Calculated properties

GGA-PBE run on Li₂I₃ (R-3c) finished: volume = 31.7 Å³/atom
rev-vdW-DF2 run on W₃SnS₇Se (P3m1) finished: volume = 19.3 Å³/atom
MACE-MPA-0 (machine-learned potential) run on Ta₂Nb₂Mo₂C₃ (C2/m), -3% equibiaxial strain in (001) finished: volume = 13.0 Å³/atom
MACE-MPA-0 (machine-learned potential) run on Y2ScInN4 (I-4m2) finished: volume = 13.5 Å³/atom
SevenNet-0 (machine-learned potential) run on ordered W₀.₅Mo₀.₅N (P3m1), +0.75% equibiaxial strain in (11-20) finished: volume = 12.1 Å³/atom
r²SCAN run on ordered Sn₀.₂₅Ge₀.₃₇₅Si₀.₃₇₅ (P3m1) finished: volume = 24.6 Å³/atom
rev-vdW-DF2 run on TaRuN₂ (P-6m2) finished: volume = 10.6 Å³/atom
GGA-PBEsol run on rock-salt lead(II) selenide finished: volume = 28.4 Å³/atom [observed: volume 28.71 Å³/atom (diffraction)]
GGA-PBE run on Hf₂ZrMoN₄ (P4mm), at 2 GPa finished: volume = 11.4 Å³/atom
PBE+D3(BJ) run on Cu₂WS₂Se₂ (Fmm2), at 6 GPa finished: volume = 18.9 Å³/atom
DFT-LDA run on ordered Sn₀.₅Ge₀.₅Se (R-3m), -2.4% equibiaxial strain in (0001) finished: volume = 22.7 Å³/atom
GGA-PBE run on β′-AgZn (Pm-3m) finished: volume = 16.2 Å³/atom [observed: volume 15.72 Å³/atom (diffraction)]
SevenNet-l3i5 (machine-learned potential) run on Al2S3 (R-3c), +3% biaxial strain in the (0001) plane finished: volume = 18.3 Å³/atom
GFN1-xTB (tight binding) run on HfTi₅N₆ (P2/m), -3.6% equibiaxial strain in (001) finished: volume = 8.9 Å³/atom
AM05 run on Ti4CoAl7 (Imm2), -3% biaxial strain in the (001) plane finished: volume = 14.4 Å³/atom
SevenNet-l3i5 (machine-learned potential) run on PtCoSi₂ (P2₁/m) finished: volume = 13.5 Å³/atom